Computed values

1. (100) tetragonal Ti₂VSi₂ surface [P4/mbm], 6.4 Å slab: vdW-DF2 (remark: doubtful) work function 4.38 eV
2. (100) orthorhombic PtSnSe surface [Pca2₁], 6.3 Å slab: PBEsol mean distance to the nearest neighbour 2.470 Å, distance between the film's outermost nuclei 4.666 Å, shortest distance between two atoms 2.390 Å
3. orthorhombic Ta₂WVS₈ [Pmm2]: LDA calculated band gap 0.00 eV
4. tetragonal Ag₅ZnIn [P4/mmm], tin at the indium position, on 1 of 4 sublattice sites: BEEF-vdW (remark: doubtful: it includes the strain energy of another functional's geometry) substitution energy 0.10 eV
5. (11-20) hexagonal Ba₄Rh₂AuZn surface [P-6m2], 6.8 Å slab: PBEsol surface energy 0.61 J/m²
6. tetragonal ordered AlAs₀.₂₅Sb₀.₇₅ [I-42m], neutral antimony vacancy defect (site 3 of 3), pure-element reservoirs, 32-atom supercell: optB86b-vdW (remark: doubtful: it includes the strain energy of another functional's geometry) formation energy 3.32 eV
7. monoclinic CsCr₅Se₈ [C2/m], neutral selenium vacancy defect (site 4 of 4), 28-atom simulation cell: r2SCAN mean outward shift of the defect site's first shell of neighbours 0.129 Å, largest shift of a host atom 0.196 Å
8. monoclinic Sr₃Zn₃CdIn₂Ga₆ [C2]: r2SCAN volume 22.1 Å³ per atom
9. HfCoSi3 [Cmmm], (100) surface, 3.8 Å film: r2SCAN surface energy 1.87 J/m²
10. orthorhombic MgSi₂O₅ [Cmcm]: rigid-ion Morse (force field) (remark: doubtful: it relaxed to a cell whose proportions differ from the given one's by over 8%) lowest optical phonon at the zone centre (negative if imaginary) -43.18 cm⁻¹
11. HfTa2Se6 [C2/m], sheet, 2 layers: r2SCAN density of states within about 0.2 eV of the Fermi level 0.490 states/eV per atom
12. KIO2F2 [Pca21], Ge substituting for I, 1 in 4: r2SCAN+D3(BJ)-ATM net spin moment of the cell 1 μB, largest spin moment on one atom 0.315 μB
13. MgLaCd [Cmcm]: PBEsol (remark: doubtful: the cell and its end members may not have kept one structure) energy of mixing from MgLa2 and MgCd2 in the I4/mmm structure -174.6 meV/atom
14. monoclinic V₃NiIr₂ [C2/m]: SevenNet-0 (machine-learned potential) (remark: doubtful: it relaxed to a cell whose proportions differ from the given one's by over 8%) volume 13.2 Å³ per atom
15. rhombohedral NaAlPb₂O₆ [R3]: DD-PBE0 calculated widest gap near the Fermi level 1.762 eV, calculated gap between filled and empty levels 1.762 eV
16. orthorhombic RbSrCl₃ [Pnma]: PET-OMat-S (machine-learned potential) (remark: without LO-TO splitting) highest zone-center phonon frequency 224 cm⁻¹
17. (11-20) rhombohedral Ti₂InN surface [R3m], 7.6 Å slab: LDA work function 3.65 eV
18. monoclinic VSnS₂Se₂ [Cm], antimony at the selenium position (next to 1 Sn and 2 V), on 1 of 12 sublattice sites: rVV10 substitution energy 0.47 eV
19. (10-10) hexagonal Sc₃RuGa₂Al₃ surface [P-62m], 17.2 Å slab: PBEsol surface energy 1.71 J/m²
20. (11-20) trigonal Cd₂HgSSe₂ surface [P3m1], 4.3 Å slab: r2SCAN surface energy 0.27 J/m²
21. trigonal Ba₅Cr₅O₁₄ [P-3m1], molybdenum at the chromium position (site 3 of 3), on 1 of 5 sublattice sites: r2SCAN+rVV10 (remark: not the ground state) calculated widest gap near the Fermi level 0.861 eV, calculated gap between filled and empty levels 0.861 eV
22. H4CuBO4Cl [P4/n], Ge substituting for B, 1 in 4: PBEsol+SOC calculated widest gap near the Fermi level 2.104 eV, calculated gap between filled and empty levels 0.000 eV
23. In3PAs2 [P-3m1], (10-10) surface, 10.2 Å film: PBEsol work function 4.57 eV
24. tetragonal Ta₅VPt₂ [P-4m2], aluminum at the platinum position, on 1 of 8 sublattice sites: PBEsol density of states within about 0.4 eV of the Fermi level 0.940 states/eV per atom, net spin moment of the cell 0.000 μB, largest spin moment on one atom 0.000 μB
25. (100) tetragonal SrCuGa₂Al surface [I-4m2], 10.5 Å slab: MS-B86bl density of states within about 0.2 eV of the Fermi level 0.477 states/eV per atom
26. orthorhombic Zr₆O₁₁ [Pmm2]: CAM-B3LYP (remark: doubtful) calculated widest gap near the Fermi level 3.871 eV
27. (110) tetragonal Hf₂ZrCo₃ surface [P4/mmm], 8.8 Å slab: HSE06 (remark: doubtful) largest spin moment on one atom 1.619 μB
28. tetradymite-type Bi₂Se₂Te: sX-LDA calculated widest gap near the Fermi level 0.958 eV, calculated gap between filled and empty levels 0.958 eV [measured: Bi2Se2Te (alloy, R-3m): band gap 0.25 eV (ARPES at 10-80 K)]
29. monoclinic KMgAgSe₂ [P2/c]: LDA (remark: doubtful: it includes the strain energy of another functional's geometry) formation energy -0.88 eV per atom
30. (101) tetragonal Rh₅Pd surface [P4/mmm], 10.4 Å slab: r2SCAN+SOC (remark: doubtful: it includes the strain energy of another functional's geometry) surface energy 2.37 J/m²
31. trigonal HfZrTiS₆ [P3m1]: r2SCAN0 calculated widest gap near the Fermi level 2.039 eV, calculated gap between filled and empty levels 2.039 eV
32. tetragonal Au₂Cu [I4/mmm], silver at the gold position, on 1 of 18 sublattice sites: HSEsol density of states within about 0.4 eV of the Fermi level 0.230 states/eV per atom